intermetallic Ta5VSn6 (C2/m)
functional: DFT (PBEsol)
volume: 22.1 Å³ per atom

NaLi2BiBr6 (sodium lithium bismuth bromide) (R-3)
functional: DFT (r2SCAN)
volume: 29.3 Å³ per atom

rock-salt NaBr (Fm-3m), uniaxially strained by +1% along [110]
functional: DFT (PBEsol)
volume: 26.0 Å³ per atom
lab value: unstrained NaBr (Fm-3m): volume 26.64 Å³/atom (diffraction)

Sb3AlAs4 (P3m1)
functional: PET-OMAD-S (machine-learned potential)
volume: 31.8 Å³ per atom

BaRh2GeAs (I4mm), +3% (001) biaxial strain
functional: HISS+SOC
volume: 21.8 Å³ per atom

ScGaF6 (scandium gallium fluoride) (R-3)
functional: DFT (r2SCAN)
volume: 13.4 Å³ per atom

InAlTe2 (indium aluminum telluride) (C2/m)
functional: hybrid DFT (HSE06)
volume: 28.7 Å³ per atom

Co2ZrGe2 (cobalt zirconium germanide) (I4/mmm), -0.8% (110) biaxial strain
functional: DFT (r2SCAN)
volume: 14.2 Å³ per atom

CdP2 (cadmium phosphide) (Pna21), uniaxially strained by -0.5% along [010]
functional: DFT (PBEsol)
volume: 22.8 Å³ per atom
lab value: unstrained CdP2 (Pna21): volume 23.07 Å³/atom (diffraction)

HgGeSb2 (R-3m)
functional: DFT-LDA
volume: 24.2 Å³ per atom

intermetallic PdSn2 (Fm-3m)
functional: MS0
volume: 22.1 Å³ per atom
lab value: PdSn2 (I41/acd): volume 21.37 Å³/atom (diffraction)

Mg2CdSe2Te (Cmc21), uniaxially strained by -2% along [100]
functional: DFT (PBEsol)
volume: 28.6 Å³ per atom

CuAlSn2O6 (copper aluminum tin oxide) (R3), at a pressure of 4 GPa
functional: DFT (r2SCAN)
volume: 10.6 Å³ per atom

ZnSnPAs (I212121)
functional: DFT (PBEsol)
volume: 23.6 Å³ per atom

LiSO3F (C2/m)
functional: SevenNet-l3i5+D3(BJ) (machine-learned potential)
volume: 12.9 Å³ per atom
lab value: volume 13.50 Å³/atom (diffraction)

K2CdTiO4 (potassium cadmium titanium oxide) (I-4)
functional: vdW-DF3-opt2
volume: 17.2 Å³ per atom